First-principles data

According to r2SCAN+rVV10, HgMnGa4Se8 (space group C2) has a volume of 25.1 Å³ per atom.
At the HSE level, Bi2NiInO6 (space group Pc) shows a sizes of the largest moments within atomic spheres (Ni) of 1.71 μB and a sizes of the largest moments within atomic spheres (O) of 0.22 μB.
According to r2SCAN+U, Fe7Ti5O18 (space group P1) has an electron mass (along b) of 20 m_e.
According to r²SCAN, Y2Ir5GaB2 (space group P4/mbm) has a states at the Fermi level per eV per atom of its element (Y 4d) of 0.17, a states at the Fermi level per eV per atom of its element (Ir 5d) of 0.24, a states at the Fermi level per eV per atom of its element (Ga 4s) of 0.015, a states at the Fermi level per eV per atom of its element (Ga 4p) of 0.068 and a states at the Fermi level per eV per atom of its element (B 2p) of 0.081.
At the r²SCAN level, MgZr2Ta (space group Pmmm) shows an interband ε2 (3 eV) of 14 and an interband ε2 (5 eV) of 9.3.
At the HSE level, α-SnO (space group P4/nmm) shows a calculated least direct gap of 2.58 eV, a calculated band gap with spin-orbit coupling of 0.27 eV and a calculated least direct gap with spin-orbit coupling of 2.58 eV. Experiment gives it a smallest direct gap of 2.27 eV and a band gap of 0.7 eV.
At the r²SCAN level, Nb7V (space group I4/mmm) shows an elastic constant (C11) of 213 GPa, an elastic constant (C12) of 155 GPa, an elastic constant (C13) of 119 GPa, an elastic constant (C33) of 236 GPa, an elastic constant (C44) of 19.5 GPa and an elastic constant (C66) of 58.8 GPa.
At the r2SCAN+rVV10 level, SrLaO2At (space group P2_1/m) shows a formation energy of -3.01 eV per atom.
At the r²SCAN level, NiAlAm3S7 (space group P6_3) shows an effective density of valence states at 300 K of 5e+20 per cm³, a distance to the next valence band of its spin of 0.00 eV and a distance to the valence top of the other spin of 0.41 eV.
At the HSE level, Cs2PaI4Br2 (space group C2/m) shows a calculated band gap of 3.26 eV.
At the r²SCAN level, Y2NiGe (space group P2_1/m) shows a unscreened plasma energy of free electrons of 2.07 eV, a least unscreened plasma energy over polarisations of 1.00 eV, a lowest plasmon of 14.45 eV, a sunlight absorbed by an opaque piece of 48 %, a daylight through a 10 nm film of 28 % and a width of hyperbolic range of 0.00 eV.
At the r2SCAN+rVV10 shifted to the HSE06 gap level, C12H11NO2S (space group P-1) shows a refractive index at 589 nm (at 29° from a) of 1.54, a refractive index at 589 nm (at 21° from b) of 1.98 and a refractive index at 589 nm (at 39° from c) of 2.34.
At the r2SCAN+U level, Ba10NiTi8NbO30 (space group I4/mmm) shows a formation energy of -3.27 eV per atom.
According to r2SCAN+U, paramontroseite VO2 (space group Pnma) has a reflectance (450 nm) of 19 %, a reflectance (550 nm) of 14 %, a reflectance (633 nm) of 10 % and a reflectance (650 nm) of 11 %.
According to r²SCAN, Ca2MgNiGa6 (space group P-3m1) has an interband ε2 (0.5 eV) of 58, an interband ε2 (0.75 eV) of 47, an interband ε2 (1 eV) of 39, an interband ε2 (1.25 eV) of 33, an interband ε2 (1.5 eV) of 23 and an interband ε2 (2 eV) of 15.
At the r²SCAN level, Ba6Pd2O (space group C2/c) shows a formation energy of -0.87 eV per atom.
According to r²SCAN, Er(ClO4)3·H2O (space group P-1) has an electron mass (at 13° from [110]) of 3.1 m_e, an electron mass (at 21° from the normal to the bc plane) of 8.3 m_e and an electron mass (at 19° from the normal to the ab plane) of 12 m_e.
At the r²SCAN level, InTa3S6 (space group P6_3/mcm) shows a nearest neighbours (Ta–S) of 2.47 Å and a nearest neighbours (In–S) of 3.09 Å.
According to r²SCAN, Cu7Zn (space group Fm-3m) has a permittivity at 633 nm (ε1) of -12 and a permittivity at 633 nm (ε2) of 6.3.
According to r²SCAN, Ca4Co3C5 (space group P-1) has a volume of 15.8 Å³ per atom.
At the r²SCAN level, La2InSn5 (space group Pbam) shows a states at the Fermi level of 0.47 per eV per atom.
According to r²SCAN, MgZn2-type ScTc2 has a bulk modulus of 201 GPa.
According to r2SCAN+rVV10, K4Ru2OCl10 (space group I4/mmm) has a hole mass (in the ab plane) of 1.8 m_e.
According to r2SCAN shifted to the HSE06 gap, PbTeO3 (space group P41) has a refractive index at long wavelengths of 2.20, an electronic permittivity of 4.84, a refractive index at 589 nm of 2.29, a birefringence at long wavelengths of 0.039, a birefringence at 589 nm of 0.047 and a Abbe number of 18. Measurements on PbTeO3 (plumbotellurite, α, orthorhombic) find a refractive index of 2.23 (at 589 nm).